Compound; Symmetry; Case; Method; Calculated VBM–CBM gap [eV]; measured
GaAl5Sb2As4; Pmm2; -; HSE06@PBE; 1.61; -
(001)-oriented rock-salt zinc oxide surface; Fm-3m; slab thickness = 8.5 Å; PBE0@PBE; 3.29; bulk ZnO (wurtzite, P63mc): band gap = 3.35 eV (300 K, direct)
Mo2Se3Te; -; sheet; HSE06@PBE; 1.76; -
ordered Cs0.25K0.75NaSe; P-43m; -; HSE; 2.66; -
ordered Na0.5Li0.5Cl; R-3m; -; HSE06@PBE; 6.95; -
(11-20)-oriented GaAlNP surface; P3m1; slab thickness = 5.3 Å; LAK; 1.57; -
iridarsenite (IrAs2); P21/c; (010) surface, 6.1 Å film; HSE06@PBE; 0.84; bulk IrAs2 (P21/c): optical gap = 1.0 eV (298 K, approximate)
PdNiGe; P4/nmm; (001) surface, 12.4 Å film; r²SCAN; 0.00; -
GaS (gallium(II) sulfide); P-6m2; free-standing 2D crystal, N = 2 layers; PBE+D3(BJ); 2.08; GaS (2H hexagonal, P63/mmc): band gap = 2.7 eV (few layers, 5 layers, spectroscopic imaging ellipsometry)
zinc-blende GaN; F-43m; -; PBE0@PBE; 3.67; band gap = 3.3 eV (cubic)
(110)-oriented zinc-blende aluminum phosphide surface; -; slab thickness = 9.7 Å; SCAN; 1.39; bulk AlP (F-43m): band gap = 2.43 eV
HfZr2Si3N8; P1; -; HSE; 3.78; -
(100)-oriented TaRe surface; Cmmm; slab thickness = 7.9 Å; r2SCAN+SOC; 0.00; -
rhombohedral antimony triiodide; R-3; free-standing 2D crystal, N = 2 layers; HSE06@PBE; 2.73; bulk SbI3 (R-3): band gap = 2.3 eV
ordered In0.5Ga0.5S; R3m; free-standing 2D crystal, N = 3 layers; HSE06@PBE; 1.83; -
monoclinic KO3Cl; P21/m; (010) surface, 16.8 Å film; PBE+D3; 4.72; bulk KO3Cl (P21/m): band gap = 8.0 eV (reflection and photoemission yield spectra)